PBEsol gives rock-salt ScSe [Fm-3m] (-1% biaxial strain in the (001) plane) a volume of 19.3 A^3/atom. Experimentally, unstrained ScSe (Fm-3m) has a volume of 20.09 Å³/atom (diffraction).

r²SCAN+rVV10 predicts that InIr₂Hf [Fm3̄m, cubic] has a volume of 16.9 A^3/atom.

r²SCAN predicts that PdSrSb [P6̄m2, hexagonal] has a volume of 27.1 A^3/atom.

r²SCAN predicts that Bi₂Mg₃CaN₆ [P1, triclinic] has a volume of 15.3 A^3/atom.

r²SCAN predicts that BaMg2AgZn [I4mm] has a volume of 26.3 A^3/atom.

revTPSS predicts that CsBrF₆ (caesium hexafluorobromate) [R3̄m, rhombohedral] has a volume of 19.5 A^3/atom. When CsBrF6 (R-3) is measured, the volume is 17.48 Å³/atom (diffraction).

SevenNet-0+D3(BJ) (machine-learned potential) predicts that dehydroxylated pyrophyllite (Al2Si4O11) [P-1] has a volume of 13.1 A^3/atom. Measurements on it find a volume of 13.06 Å³/atom (diffraction).

r²SCAN+D3(BJ) predicts that YLaO₂F₂ [P4mm, tetragonal] has a volume of 14.6 A^3/atom.